Simulation summary

crystal; space group; system; method; result; measured
hcp Mg; -; -; r2SCAN; ρλ product along [001] 10.09 10⁻¹⁶ Ω m²; -
rhombohedral LaAlO₃; R-3c, No. 167; under 4 GPa pressure; PBEsol; "lattice parameter along the a axis 5.324 Å; c 12.98 Å; D_calc 6.689 g/cc; mean nearest-neighbor separation 2.007 Å; smallest first-neighbour distance of aluminum 1.888 Å; longest Al bond length in the first coordination shell 1.888 Å"; LaAlO3 (perovskite, R-3c) at ambient pressure: a = 3.793 Å (pseudocubic perovskite cell), density = 6.532 g/cm³ (from unit-cell volume)
tetragonal Al₄P₃As; P-4m2, No. 115; -; PBEsol; "polycrystalline shear wave velocity 4.032 km s⁻¹; Debye temperature (elastic) 484.0 K"; -
InN; -; -; PBE; V/N 16.0 Å³/atom; volume = 15.39 Å³/atom (diffraction)
SrCd2Ga2; I4/mmm; -; PBEsol; "C33 97.09 GPa; C44 35.59 GPa; ν_VRH 0.253; polycrystalline longitudinal sound velocity 3.821 km s⁻¹; polycrystalline shear wave velocity 2.196 km s⁻¹; Debye temperature (elastic) 256.3 K"; -
Mo; -; +2% uniaxial deformation along [111]; PBEsol; "phonon-limited basal-plane resistivity at 300 K 5.475 μΩ·cm; e-ph resistivity at 300 K (I ∥ c) 5.476 μΩ·cm; λ_ep 0.437; conduction-electron mean free path at 300 K 12.39 nm"; "Mo (bcc, Im-3m): electron–phonon coupling constant = 0.41 (by McMillan's formula, Coulomb pseudopotential taken as 0.13); unstrained Mo (Im-3m): resistivity = 5.34 μΩ cm (polycrystal, 293 K, handbook value), resistivity = 5.4 μΩ cm (298 K)"
NbMoCN; P3m1; -; PET-OMat-S (machine-learned potential); lowest Γ-point phonon frequency excluding acoustic modes (imaginary reported as negative) 144.0 cm-1; -
cubic Mg₂SiSe₄; Fd-3m, No. 227; -; HSEsol; calculated band gap 0.88 eV; -
rhombohedral TiNbC₂; R-3m, No. 166; -; r2SCAN; ΔE_f -0.91 eV atom⁻¹; -
ZnSe; -; biaxially strained by -1.6% in the (001) plane; rSCAN; "strain energy 3.478 meV/atom; half-trace of the in-plane stress tensor (compression negative) -1.405 GPa"; -
AlB2-type TiB2; P6/mmm; -; PBE; V/N 8.6 Å³/atom; volume = 8.59 Å³/atom (diffraction)
trigonal ScGaAlN₃; P3m1, No. 156; in the unit cell of ScInAlN₃; GW (G0W0@PBE); calculated band gap 2.45 eV; -
Hf2Ge; I4/mcm; -0.75% biaxial strain in the (001) plane; PBEsol; "ρλ product along [001] 10.03 10⁻¹⁶ Ω m²; strain energy 2.034 meV/atom; half-trace of the in-plane stress tensor (compression negative) -2.339 GPa"; -
cubic BAs; -; -; HSE06@PBE; calculated lowest direct band-gap energy E_dir 4.098 eV; smallest direct gap = 4.12 eV (zinc blende, 300 K, spectroscopic ellipsometry)
cubic Zr₃TiN₄; Pm-3m, No. 221; -; LAK; density of states N(E) averaged over approximately E_F ± 0.2 eV 0.389 states/eV per atom; -
B2 ScAg; Pm-3m; +1% uniaxial strain along [001]; r2SCAN; "density of states N(E) averaged over approximately E_F ± 0.2 eV 0.714 states/eV per atom; ⟨v_F⟩ 5.218 10⁵ m/s; orientationally averaged unscreened plasma frequency 5.329 eV; ω_p (basal plane) 5.303 eV; c-axis Drude plasma frequency 5.380 eV; directionally averaged resistivity–mean free path product 10.14 10⁻¹⁶ Ω m²"; -